r2SCAN+D3(BJ) predicts that TiSn$_5$In$_2$O$_2$ [I4/mmm] has a V/N of 23 Å3/atom.
HISS gives Fe$_2$CoPtNi$_2$ [P4mm] (ε$_{biax}$ = -1.6% in the (110) plane) (remark: doubtful: it relaxed to a cell whose proportions differ from the given one's by over 8%) a V/N of 13 Å3/atom.
r²SCAN predicts that HfPtSi [F-43m] (-1% uniaxial strain along [001]) has a V/N of 19 Å3/atom. When unstrained HfPtSi (Pnma) is measured, the volume is 15.91 Å³/atom (diffraction).
GFN1-xTB (tight binding) gives Ga$_2$AlP$_2$As [I$\bar{4}$m2] (at 4 GPa) a V/N of 21 Å3/atom.
GGA-PBEsol gives Mo$_2$GaC [R3m] a V/N of 13 Å3/atom.
GGA-PBEsol predicts that wurtzite InP [P6$_3$mc] has a V/N of 25 Å3/atom. As measured, InP (F-43m) has a volume of 25.41 Å³/atom (diffraction).
HSE predicts that Ir$_2$RhAl$_3$ [Cmmm] (ε$_{biax}$ = +2% in the (001) plane) has a V/N of 14 Å3/atom.
SevenNet-0 (machine-learned potential) gives Zr2TiHfN4 [I4/mmm] a V/N of 12 Å3/atom.
DFT-LDA predicts that InPO$_4$ [F$\bar{4}$3m] has a V/N of 22 Å3/atom. In the lab, InPO4 (Cmcm) shows a volume of 11.75 Å³/atom (diffraction).
PET-OMat-S (machine-learned potential) gives Ga4Al2P3As3 [P-4m2] (+4.5% uniaxial strain along [100]) a V/N of 23 Å3/atom.
SOGGA11 gives Ba$_2$IrCu [R3m] (at 1 GPa) a V/N of 37 Å3/atom.
GGA-PBEsol predicts that SrMgPd$_2$Zn [I$\bar{4}$m2] has a V/N of 20 Å3/atom.
GGA-PBEsol gives CuAuCdGeS3Te [P1] (at 1 GPa) a V/N of 22 Å3/atom.
DFT-LDA gives LaAu$_2$Pt$_3$ [Cmmm] a V/N of 19 Å3/atom.
HSE gives Zn$_2$TiO$_4$ [P$\bar{3}$m1] a V/N of 12 Å3/atom. As measured, Zn2TiO4 (P4322) has a volume of 10.81 Å³/atom (diffraction).
BEEF-vdW predicts that Ni2CuAl5 [Pm] has a V/N of 14 Å3/atom.